Ga2BAs3 (I-4m2), +1.5% (001) biaxial strain
functional: DFT (r2SCAN)
volume: 19.9 A^3/atom

Ca2HgNAs (P4/mmm)
functional: DFT-PBEsol
ΔE_f: -0.67 eV per atom

MgLaLuSiO6 (R3)
functional: r2SCAN+D4
remark: without LO-TO splitting
highest Γ-point phonon frequency: 771 1/cm

TiIr (Cmmm), -0.75% (001) biaxial strain
functional: PBEsol+DMFT
long-time d-shell moment in the paramagnet (maximum over sites): 0.091 μB
largest instantaneous d-shell magnetic moment: 1.568 μB
mass enhancement m*/m: 1.113

HfZr2S2Se4 (P3m1), at 6 GPa
functional: r2SCAN+D3(BJ)
softest optical mode frequency at q = 0 (negative if unstable): 35.18 1/cm

MnP-type palladium monosilicide, -1.2% [001] uniaxial strain
functional: PET-OMat-S (machine-learned potential)
softest optical mode frequency at q = 0 (negative if unstable): 80.14 1/cm

Ba2GaTaO6 (Fm-3m)
functional: TASK
calculated minimum vertical band gap: 5.024 eV

Zr2TiSi6 (C222)
functional: DFT (r2SCAN)
EPC constant λ: 0.462
electron mean free path λ (300 K): 6.535 nm

4H-carborundum (P6_3mc)
functional: Tersoff (force field)
volume: 9.8 A^3/atom
experimental value: SiC (R3m): volume 10.35 Å³/atom (diffraction)

Hg2SeTe (I-42d)
functional: DFT (r2SCAN)
volumetric mass density: 7.784 g/cm^3
cell length a: 6.377 Å
avg. NN distance at the Hg site (4 neighbors): 2.763 Å

molybdenum, -1.5% [001] uniaxial strain
functional: DFT (r2SCAN)
ρ_ph(300 K) in the ab plane: 5.313 micro-ohm cm
ρ_ph(300 K) along c: 5.225 micro-ohm cm
EPC constant λ: 0.420
electron mean free path λ (300 K): 13.34 nm
experimental value: unstrained Mo (Im-3m): resistivity 5 μΩ cm (bulk), resistivity 5.2 μΩ cm (bulk); unstrained Mo (bcc, Im-3m): electron–phonon coupling constant 0.41

Pb2Cd3STe4 (R3m)
functional: GW (G0W0@r2SCAN)
calculated energy band gap: 1.64 eV